[PBEsol] ordered In0.5Ga0.5S in C2: average distance from Ga to its 4 nearest neighbors = 2.294 Å
[LDA] TiNiAl2 in Cmcm, on the lattice of ScNiAl2: electronic density of states near the Fermi level (within about 0.2 eV) = 0.680 states/eV per atom
[SevenNet-l3i5 (machine-learned potential)] Ti3Ir2CoAl3 in P-62m (remark: without LO-TO splitting): maximum zone-center phonon frequency (no LO-TO splitting) = 362 1/cm
[r²SCAN] Sr2Sc2O5 in C2/m: cell parameter a = 11.48 Å, cell parameter along the b axis = 4.149 Å, unit cell dimension c = 6.102 Å, ρ_calc = 4.320 g/cm³, mean nearest-neighbour distance = 2.113 Å, β (conventional cell) = 114.1 deg
[r2SCAN+rVV10] ordered Zn0.6Mg0.4S0.2Te0.8 in R3m (remark: doubtful: it includes the strain energy of another functional's geometry): formation energy per atom = -0.75 eV/atom
[MACE-MPA-0 (machine-learned potential)] keutschite (AgCu2AsS4) (remark: without LO-TO splitting): maximum zone-center phonon frequency (no LO-TO splitting) = 297 1/cm
[PBEsol] RhGa in Pm-3m, on the lattice of CoGa: electronic density of states near the Fermi level (within about 0.2 eV) = 0.300 states/eV per atom, mean Fermi speed = 5.599 10⁵ m/s
[HSE06] SrRuCoAs2 in I-4m2: atomic volume = 18.8 Å^3/atom
[r²SCAN] KSr2Nb3O10 in P4/mmm: lowest Γ-point phonon frequency excluding acoustic modes (imaginary reported as negative) = -43.09 1/cm, mean electronic dielectric constant ε∞ = 4.145, zero-frequency electronic refractive index (directional average) = 2.036, birefringence Δn (ne − no) = -0.182
[BEEF-vdW] Li2BaS2 in I4/mmm: calculated minimum direct band gap = 2.181 eV
[r2SCAN+rVV10] BeS in P-3m1, on the lattice of BeSe: calculated bandgap energy = 4.02 eV; vs experiment: unstrained BeS (F-43m): band gap 5.5 eV
[HSE06+D3(BJ)] ScFClI in R3m (remark: doubtful): me* = 1.10 m_e
[PET-OMAD-S (machine-learned potential)] Ge7S2Se2Te3 in C2/m: lowest Γ-point phonon frequency excluding acoustic modes (imaginary reported as negative) = -93.86 1/cm
[r²SCAN] KAgTe in P-62m: formation energy per atom = -0.69 eV/atom
[PBEsol] NaFeO3 in R-3: formation energy per atom = -1.40 eV/atom
[SG4] KGeP in R3m: hole effective mass (harmonic mean over directions) = 0.331 m_e, GH = 26.97 GPa, Hill Young's modulus EH = 66.09 GPa, elastic tensor component C11 = 90.39 GPa, elastic tensor component C12 = 23.10 GPa
[HSE12] Ni6SnSb in P-6m2: longitudinal sound velocity vl (polycrystalline) = 5.375 km s⁻¹, vt (polycrystal) = 2.715 km s⁻¹, elastic-constant Debye temperature TD = 392.0 K
[r2SCAN+rVV10] chromium tetraboride in Immm, -0.8% biaxial strain in the (001) plane: atomic volume = 7.2 Å^3/atom; vs experiment: unstrained CrB4 (Immm): volume 7.45 Å³/atom (diffraction)
[HSE06] beryllium selenide in P42/mnm, -1% uniaxial strain along [001]: calculated bandgap energy = 3.73 eV; vs experiment: unstrained BeSe (F-43m): band gap 4.2 eV
[SOGGA11] TiZr3N4 in Pmmm: atomic volume = 11.3 Å^3/atom
[r²SCAN] Cd2Zn3Te5 in I-4m2: calculated bandgap energy = 1.42 eV; vs experiment: Cd0.4Zn0.6Te (alloy, zincblende, F-43m): optical gap 1.7 eV (film, direct, thermally evaporated, annealed at 400 C in Ar, UV-VIS-NIR spectroscopy)
[PBEsol+U] ordered CaCu2Se0.5S1.5 in Cm (remark: doubtful: it includes the strain energy of another functional's geometry): mixing enthalpy with respect to P-3m1 CaCu2S2 and P-3m1 CaCu2Se2 = 6.001 meV atom⁻¹
[PET-OMAD-S (machine-learned potential)] TaRuSb in F-43m, +3.6% uniaxial strain along [001]: atomic volume = 19.3 Å^3/atom
[rVV10] Pt2S3Te in P3m1: electronic density of states near the Fermi level (within about 0.2 eV) = 0.229 states/eV per atom